HSE06@PBE predicts that the Ge_Si defect (site 2 of 2) in SnSi₅C₆ in P31m (1 in 15) has a computed widest band gap in the vicinity of the Fermi level of 3.342 eV and a computed E_gap (HOMO-LUMO) of 3.342 eV.
HSE06@PBE gives the W_S[0] defect in a sheet of WS₂ (36-atom cell) (remark: doubtful) a computed widest band gap in the vicinity of the Fermi level of 1.162 eV.
HSE predicts that Sn₂S₃Se in Imm2 has a computed widest band gap in the vicinity of the Fermi level of 1.450 eV and a computed E_gap (HOMO-LUMO) of 1.450 eV.
When undoped BaZrO3 (perovskite, Pm-3m) is measured, the band gap is 5.0 eV (powder, optical spectroscopy). DFT-LDA gives F substituting for O (site 1 of 2) in BaZrO3 in I4/mcm (1 in 18) a computed widest band gap in the vicinity of the Fermi level of 3.087 eV and a computed E_gap (HOMO-LUMO) of 0.000 eV.
In experiments on undoped Ca2Si (Pnma), the band gap is 0.9 eV (298 K). HSE predicts that a neutral Ca vacancy (3-fold site) in orthorhombic Ca2Si in Pnma (24-atom cell) (remark: doubtful: the moment doesn't fit the electron count, so bands are partly filled on this k-mesh) has a computed widest band gap in the vicinity of the Fermi level of 0.579 eV, a computed E_gap (HOMO-LUMO) of 0.000 eV, a net μ_spin per cell of 1.75 μ_B and a maximum site-projected spin moment of 0.266 μ_B.
When CdGeP2 (I-42d) is measured, the band gap is 1.72 eV (chalcopyrite, 298 K, direct). HSE06@PBE gives chalcopyrite CdGeP₂ a computed widest band gap in the vicinity of the Fermi level of 1.553 eV and a computed E_gap (HOMO-LUMO) of 1.553 eV.
PBE+D3(BJ) predicts that In₃GaTe₂Se₂ in P3m1 has a computed widest band gap in the vicinity of the Fermi level of 0.224 eV and a computed E_gap (HOMO-LUMO) of 0.224 eV.
HSE06@PBE gives the Te_Zn[0] defect in MgZnTe₂ in P3m1 (36-atom cell) a computed widest band gap in the vicinity of the Fermi level of 1.435 eV and a computed E_gap (HOMO-LUMO) of 1.435 eV.
r²SCAN gives the Va_Mg[0] defect in brucite H₂MgO₂ (45-atom cell) a computed widest band gap in the vicinity of the Fermi level of 4.971 eV and a computed E_gap (HOMO-LUMO) of 0.000 eV.
GGA-PBEsol predicts that the P_Si defect (site 6 of 14) in GeSi₇ in Pm (3.57% P) has a computed widest band gap in the vicinity of the Fermi level of 0.358 eV and a computed E_gap (HOMO-LUMO) of 0.000 eV.
GGA-PBEsol gives the Va_W[0] defect in a sheet of WMoSe₄ (36-atom cell) a computed widest band gap in the vicinity of the Fermi level of 0.753 eV and a computed E_gap (HOMO-LUMO) of 0.000 eV.
In experiments on Al3GaO6 (alloy, R-3c), the band gap is 7.88 eV (film, XPS energy-loss onset). PBEsol0 predicts that Al3GaO6 in R3 has a computed widest band gap in the vicinity of the Fermi level of 7.516 eV and a computed E_gap (HOMO-LUMO) of 7.516 eV.
TPSS predicts that the Ga_Sn defect in SnGeSiN₄ in Cc (1 in 4) has a computed widest band gap in the vicinity of the Fermi level of 1.690 eV and a computed E_gap (HOMO-LUMO) of 0.000 eV.
LAK gives the Te_Sb defect in Al₄P₂AsSb in R3m (1 in 4) a computed widest band gap in the vicinity of the Fermi level of 1.219 eV and a computed E_gap (HOMO-LUMO) of 0.000 eV.
Experiment gives undoped InGaS3 (P61) a band gap of 2.73 eV (imaging spectroscopic ellipsometry). GGA-PBE predicts that the Va_Ga[0] defect in InGaS₃ in R3c (30-atom cell) (remark: doubtful: the moment doesn't fit the electron count, so bands are partly filled on this k-mesh) has a computed widest band gap in the vicinity of the Fermi level of 0.354 eV and a computed E_gap (HOMO-LUMO) of 0.000 eV.
In experiments on InN (P63mc), the band gap is 0.69 eV. PBE0+D3(BJ)-ATM predicts that B1 InN has a computed widest band gap in the vicinity of the Fermi level of 1.680 eV and a computed E_gap (HOMO-LUMO) of 1.680 eV.